Simulation summary

Ga5N2P2As (R3m), neutral interstitial H, 40-atom cell | DFT (PBE) | density of states within about 0.4 eV of the Fermi energy: 0.086 states/eV per atom
CdI2-type MgCl2, 2D form, 1 layer | SevenNet-l3i5+D3(BJ) (machine-learned potential) | cleaving energy: 0.2 J m⁻²
NbWS4 (Pm), sheet, 1 layer | LDA+SOC | density of states within about 0.2 eV of the Fermi energy: 0.488 states/eV per atom
Pt2CoNi5 (Immm) | DFT (PBEsol) (remark: doubtful) | total magnetic moment per atom: 0.7 μB/atom
LiCl, film with its surfaces parallel to the (10-10) planes, about 14 Å thick | DFT (PBEsol) | electron affinity χ: 1.8 eV
α-SnO (P4/nmm), 2D form, 2 layers | r²SCAN+D3(BJ) | electron affinity χ: 3.5 eV; vs experimental value: SnO (P4/nmm): electron affinity 3.8 eV (printed film about 4 nm thick, UPS)
K5AuP2 (P63/mmc) | revPBE | mean atomic volume: 35 Å³/atom; vs experimental value: volume 32.18 Å³/atom (diffraction)
WCu (P4/mmm), neutral Cu monovacancy, 32-atom cell | DFT (PBE) | average outward displacement of the defect's nearest neighbors: -0.035 angstrom | maximum displacement of a host atom from its unrelaxed position: 0.106 angstrom
Ga2NAs (P3m1), (11-20)-oriented surface, 3.6 Å film | DFT (PBEsol) | electron affinity χ: 3.3 eV
TiVGe2Si2 (F222), (110) surface, 8.4 Å film | DFT (PBE) | E_vac − E_F: 4.1 eV
α-WB (I4_1/amd), (110)-oriented surface, 6.6 Å film | vdW-DF | E_vac − E_F: 4.6 eV
NaCl-type YbTe, (001)-oriented surface, 9.3 Å film | DFT (r2SCAN) (remark: 4f levels left out) | electron affinity χ: 2.8 eV